chalcopyrite MgSiN2 in I-42d, -2.25% uniaxial strain along [110] | HSE06@PBE | theoretical band gap E_g 4.73 eV [experiment: unstrained MgSiN2 (wurtzite-type superstructure, orthorhombic, Pna21): band gap 5.6 eV (powder, X-ray absorption and emission spectroscopy)]
CrPtS₄ in P2/m | r2SCAN meta-GGA (remark: doubtful: it includes the strain energy of another functional's geometry) | ΔH_f -0.56 eV/atom
CsNaI2 in P-3m1 | DFT-LDA | theoretical minimum direct energy gap 3.200 eV
HfZrPt₄ in F-43m | PET-OMat-S (machine-learned potential) | mean atomic volume 17.6 A^3/atom
Mg₄Sb₂O₉ in P-3c1 | PET-MAD-S 1.6 (machine-learned potential) | bulk modulus B 153 GPa
Zr₂CP in P4/mmm | DFT (PBEsol) | mass density 6.057 g/cm3 | average nearest-neighbor distance 2.486 Å | unit-cell parameter a 3.526 Å | length of lattice vector c 4.972 Å | mean distance between the phosphorus site and the 6 closest atoms 2.491 Å
HfO2 in P42/nmc | r2SCAN meta-GGA | bulk modulus B 203 GPa [experiment: HfO2 (PbCl2 type, Pnma): bulk modulus 340 GPa]
Ge₂Pb₅C₅ in P3m1, P = 1 GPa | PET-OMat-S (machine-learned potential) | mean atomic volume 19.3 A^3/atom
BaZrO₂F₂ in R3m | DFT (PBE) | mean atomic volume 15.0 A^3/atom
In₃AlN₄ in Pc, (001)-plane biaxial strain: -1% | DFT (PBEsol) | strain-induced change in total energy 2.524 meV/atom | avg. in-plane stress (+ = tension) -2.675 GPa
magnesium germanium nitride (MgGeN₂) in P3m1, P = 2 GPa | WC | mean atomic volume 11.9 A^3/atom
rock-salt LaP in Fm-3m | LAK | theoretical minimum direct energy gap 0.685 eV